DFT results

| Compound | Symmetry | Case | observed | Theory | Remark | Result |
|---|---|---|---|---|---|---|
| RuCoAl2 | P4/mmm, #123 | - | - | DFT (LDA) | - | density of states within about 0.2 eV of the Fermi energy 0.572 states/eV per atom; mean carrier speed at the Fermi energy 3.749 10⁵ m/s; arithmetic mean of the Voigt and Reuss shear moduli 121.1 GPa; E_VRH 305.9 GPa; elastic modulus C11 337.2 GPa; elastic modulus C12 146.2 GPa |
| RuCrCoSi | F-43m | - | - | MACE-MPA-0 (machine-learned potential) | without LO-TO splitting | maximum zone-center phonon frequency (no LO-TO splitting) 277 cm^-1 |
| monoclinic barium bismuth oxide | C2/m, #12 | uniaxial strain ∥ [010]: +1% | - | DFT-r2SCAN | - | calculated minimum direct band gap 1.286 eV |
| In2GaN3 | Cm, #8 | - | - | PBE0@PBE | - | calculated minimum direct band gap 1.746 eV |
| Mg2GeSiO6 | Cc, #9 | - | - | DFT-PBEsol | - | hole eff. mass (directional harmonic avg.) 2.323 mₑ |
| SnZrO3 | R3m, #160 | - | - | DFT-PBE | doubtful: it includes the strain energy of another functional's geometry | enthalpy of formation -2.49 eV per atom |
| α-elemental tin | Fd-3m, #227 | (001)-plane biaxial strain: +0.75% | - | r2SCAN+SOC | - | density of states within about 0.2 eV of the Fermi energy 0.043 states/eV per atom |
| Ga4NPAs2 | I-4, #82 | +2% biaxial strain in (001), no Poisson relaxation | - | PET-OMAD-S (machine-learned potential) | - | elastic strain energy 8.822 meV/atom; mean in-plane normal stress in the tension-positive convention 3.619 GPa |
| molybdenum mononitride (MoN) | P63/mmc, #194 | (0001)-plane biaxial strain: +1% | unstrained MoN (P63mc): volume 10.01 Å³/atom (diffraction) | PBE+rVV10L | - | average volume per atom 10.2 Å³ per atom |
| Sc2AlGaO6 | R3, #146 | - | - | GW (G0W0@PBE) | - | calculated minimum direct band gap 6.296 eV |
| Hf3Si3N8 | Imm2, #44 | - | - | DFT (LDA) | - | calculated band gap 1.54 eV |
| ScZrC2 | R-3m, #166 | - | - | DFT-PBEsol | - | density 5.273 g/cm^3; average nearest-neighbor distance ⟨dNN⟩ 2.321 Å; lattice parameter a 3.296 Å; c 16.09 Å; average of the 6 shortest interatomic distances from the Zr site 2.315 Å |
| BaFe2PAs | I4mm | - | - | DFT-PBE | - | average volume per atom 18.9 Å³ per atom |
| SrMgSe2 | R-3m, #166 | (0001)-plane biaxial strain: -2.25% | - | DFT-PBEsol | - | εs 13.3 |
| ordered Ge0.5Si0.5O2 | P2, #3 | uniaxial strain ∥ [001]: -0.5% | - | DFT-PBEsol | doubtful | hole eff. mass (directional harmonic avg.) 4.435 mₑ |
| D022 tantalum trialuminide | - | 4 GPa | TaAl3 (I4/mmm) at ambient pressure: volume 15.75 Å³/atom (293 K, diffraction) | EAM (force field) | - | average volume per atom 16.2 Å³ per atom |